First-principles data

Formula; Symmetry; System; measured; Method; Remark; Result
Ti4Fe2O; C2/m; -; Ti4Fe2O (Fd-3m): volume 12.82 Å³/atom (diffraction); PBE; doubtful; volume 13 Å3/atom
InGaSb2; P3m1; biaxially strained by -2% in the (0001) plane; -; rSCAN; -; "energy difference ΔE with respect to the unstrained lattice 8.842 meV per atom; direction-averaged in-plane stress σip (positive for tension) -2.299 GPa"
α-cristobalite SiO2; P41212; -1% biaxial strain in the (100) plane; -; PW91; -; "energy difference ΔE with respect to the unstrained lattice 0.694 meV per atom; direction-averaged in-plane stress σip (positive for tension) -0.671 GPa"
IrNiGe2; Pmc2_1; -; -; PET-OMat-S (machine-learned potential); -; "Voigt–Reuss–Hill shear modulus 61.57 GPa; VRH Young's modulus 162.4 GPa; Poisson's ratio (Hill) 0.319; longitudinal sound velocity vl (polycrystalline) 4.573 km/s; isotropic aggregate VS 2.357 km/s; Debye temperature (elastic) 319.7 K"
GaAlSb2; Cm; -; -; PBE; -; formation energy from the elements -0.2 eV per atom
NiVAs2; Pmn2_1; [100] axis strained uniaxially by -1.6%; -; CHGNet 0.3.0 (machine-learned potential); -; "energy difference ΔE with respect to the unstrained lattice 0.359 meV per atom; uniaxial normal stress (compression negative) -0.525 GPa"
Zn6InBi; R-3m; -; -; PET-MAD-S 1.6 (machine-learned potential); -; volume 19 Å3/atom
Ca4PSbO; I4mm; -; -; MACE-MPA-0 (machine-learned potential); -; volume 25 Å3/atom